| compound | symmetry | case | functional | result | observed |
|---|---|---|---|---|---|
| monoclinic ZrPtSSe3 | Pm | - | HSE06+D3(BJ) | calculated minimum direct energy gap 1.044 eV; harmonic mean of the directional hole effective masses 0.414 m_0 | - |
| cinnabar (mercury sulfide) | - | -4.5% (10-10) biaxial strain, out-of-plane dimension fixed | mTASK | calculated minimum direct energy gap 1.959 eV | unstrained HgS (P3221): band gap 2.0 eV |